DFT results

[PBEsol] MnFePtNi (space group Cmmm): maximum local spin moment = 2.981 μB
[PBE] Ag7Cu5Sn3Sb (space group Pmm2), +2.25% shear strain between [001] and [010]: computed Eg = 0.00 eV
[PBEsol] Hf2Sn2S7Se (space group Cm), biaxially strained by +2% in the (001) plane: distance from Se to its farthest first-shell neighbor = 2.720 Å, out-of-plane strain ε⊥ for the (001) orientation = -0.867 %
[PBEsol] SnSi4C5 (space group P3m1), +3% [11-20] uniaxial strain: static dielectric constant = 11.4
[PBE] CsGeClI2 (space group Pmmm) (remark: without LO-TO splitting): ω_max(Γ) = 137 cm⁻¹
[GFN1-xTB (tight binding)] Co2Ni2GeSi3 (space group Pm), biaxially strained by +3% in the (001) plane: ΔE vs. the undeformed cell = 13.42 meV/atom, average in-plane normal stress (+ tensile, − compressive) = 4.667 GPa
[PBE] TiIrCoAl (space group P4mm): density of states N(E) averaged over approximately EF ± 0.2 eV = 0.616 states/eV per atom
[HSE06@PBE] ZrGeO4 (space group Pmn21), +3% biaxial strain in the (100) plane: computed Eg = 3.48 eV
[PBE] lithium niobite (LiNbO2) (space group P6_3/mmc), biaxially strained by -0.5% in the (0001) plane (remark: without LO-TO splitting): ω_max(Γ) = 692 cm⁻¹
[r2SCAN] PtPdGeSi (space group P2_1/m): density of states N(E) averaged over approximately EF ± 0.2 eV = 0.273 states/eV per atom
[PBE] GeSi4 (space group Imma), on the lattice of SnSi4: reciprocal of the direction-averaged inverse hole effective mass = 0.148 m0
[PBEsol] 2H-silicon, biaxially strained by -1% in the (10-10) plane: ΔE vs. the undeformed cell = 2.735 meV/atom, average in-plane normal stress (+ tensile, − compressive) = -2.191 GPa
[CHGNet 0.3.0 (machine-learned potential)] L12 TaCo3 (space group Pm-3m), +3% (111) biaxial strain, out-of-plane dimension fixed: ΔE vs. the undeformed cell = 30.14 meV/atom, average in-plane normal stress (+ tensile, − compressive) = 11.92 GPa
[PBEsol] Ir2Co3Ni (space group C2/m), +1.2% [001] uniaxial strain: atomic volume = 11.9 Å³/atom
[SevenNet-l3i5 (machine-learned potential)] TaNbSe5 (space group P2/m): lowest ω_opt(Γ) (< 0 if imaginary) = -33.47 cm⁻¹
[PET-MAD-S 1.6 (machine-learned potential)] K2NaBiF6 (space group P4/mmm): atomic volume = 18.4 Å³/atom
[PBEsol] CdTe (space group P63/mmc): atomic volume = 27.4 Å³/atom [experimental value: CdTe (F-43m): volume = 34.01 Å³/atom (diffraction)]
[MS2] TiPt7Si5Ge3 (space group Pm): density of states N(E) averaged over approximately EF ± 0.4 eV = 0.384 states/eV per atom
[r2SCAN] Pb2TiZrO6 (space group I4mm): computed Eg (direct) = 2.990 eV
[PBEsol] MgSnS3 (space group P1) (remark: doubtful: it relaxed to a cell whose proportions differ from the given one's by over 8%): formation energy from the elements = -0.72 eV/atom
[PBE+U] EuInAl3 (space group Imma): lattice constant a = 4.487 Å, b-axis lattice constant = 6.916 Å, lattice constant c = 14.38 Å
[PBE] Tb2PrCo2Ge3 (space group Cmcm): atomic volume = 19.9 Å³/atom
[HSE06@PBE] Mg5ZnO6 (space group C2/m), -2.4% uniaxial strain along [100]: computed Eg = 5.56 eV
[PBE] alpha-quartz germanium dioxide (space group P3_121): lowest ω_opt(Γ) (< 0 if imaginary) = 111.5 cm⁻¹, direction-averaged optical dielectric constant = 3.125, mean long-wavelength refractive index = 1.768, linear birefringence (e-ray index minus o-ray index) = 0.030 [experimental value: refractive index = 1.735 (quartz), size of the birefringence = 0.04 (hexagonal); GeO2 (P42/mnm): electronic permittivity = 4.4 (along c)]
[CHGNet 0.3.0 (machine-learned potential)] β-silicon nitride (space group P6_3/m), uniaxially strained by -3% along [1-100], zero transverse strain: ΔE vs. the undeformed cell = 8.974 meV/atom, tension-positive uniaxial stress = -9.296 GPa
[LDA] indium(I) iodide (InI), 2D sheet, in-plane uniaxial ε = +1%, ⊥ shortest lattice translation, other dimensions kept constant: ΔE vs. the undeformed cell = 0.236 meV/atom, 2D uniaxial stress σ (positive in tension) = 0.173 N/m
[PBE] Li2Co6Pd2In3 (space group P6_3/mmc): maximum local spin moment = 1.600 μB
[r2SCAN] molybdenum ditelluride (MoTe2), 2D sheet (remark: without LO-TO splitting): ω_max(Γ) = 292 cm⁻¹
[PBEsol] HfSi5N8 (space group F-43m): lattice constant a = 8.001 Å, theoretical density = 5.589 g/cm³, ⟨dNN⟩ = 1.859 Å
[RPBE] Hf4ZrC2N3 (space group Imm2), -1.5% biaxial strain in the (001) plane: density of states N(E) averaged over approximately EF ± 0.2 eV = 0.233 states/eV per atom
[PBEsol] MgZn5Se3Te3 (space group P3m1): lowest ω_opt(Γ) (< 0 if imaginary) = 24.06 cm⁻¹
[PBE] MnCoPd3Ni3 (space group P-4m2): total magnetic moment per atom = 1.07 μB/atom